DFT results

Compound & Symmetry & Case & experimental value & Theory & Remark & Result \\
\hline
KAlTe2 & I4/mcm & Te-site Sb & - & the study of a defect (r²SCAN+rVV10, against HSE06's band edges) & - & defect's formation energy in mid-gap, under the growth that favours it 1.08 eV \\
crystal of GaN with magnesium doping of 10^15 per cm³, thermally annealed at 1000 °C following 1000 °C growth at anion share 1 under hydrogen at 10^0 bar & - & - & - & r²SCAN & hydrogen from H2 or its compound with the anion, whichever gives it the lower chemical potential & Fermi level at 300 K 0.298 eV; acceptor level 0.218 eV \\
ScInF6 & P312 & - & - & r²SCAN+rVV10 & - & magnetic moment 0.0 μB/atom \\
CaRhGe & P4/nmm & - & - & r2SCAN & - & magnetic moment 0.0 μB/atom \\
SnGeO2 & Pc & - & - & vdW-DF3-opt2 & - & volume 18 Å³/atom \\
DyScS3 & Pnma & (0 0 1) surface & - & r2SCAN & - & surface energy 0.9 J/m2 \\
Mg2TiO3 & P63/mmc & (10-10) surface & - & r2SCAN & - & work function 2.8 eV \\
InZrF7 & P21 & - & - & HSE06 & - & calculated least direct gap 7.44 eV \\
Pr2YPt2 & C2/m & H interstitial defect & - & r2SCAN & 4f moments left out & binding energy of one added H atom 0.83 eV; volume that one added H atom takes up 2.9 Å³; change of the cell's net moment with one H atom added -0.74 μB \\
Tl2InGaF6 & Fm-3m & - & - & r²SCAN+rVV10 & - & volume 17 Å³/atom \\
3R-silver indium oxide & - & - & - & r²SCAN+rVV10 & - & density 7.25 g/cm³; energy above competing phases -21 meV/atom; cohesive energy 4.15 eV/atom \\
CsRbZnO2 & C2/m & - & - & r2SCAN & - & density 5.09 g/cm³; cohesive energy 3.12 eV/atom \\
CuSnF6 & P-1 & - & volume = 13.44 Å³/atom (diffraction) & r2SCAN & - & volume 13 Å³/atom \\
Al2O3: α-Al2O3 with 1 C and 2 H added, structure 779b5d & - & - & - & PBEsol & - & energy from the start -1.16 eV \\
hP16-WB3 & P63/mmc & - & - & r2SCAN & - & magnetic moment 0.0 μB/atom \\
BaLaAu & P63/mmc & - & - & r²SCAN+rVV10 & - & formation energy -0.4 eV/atom \\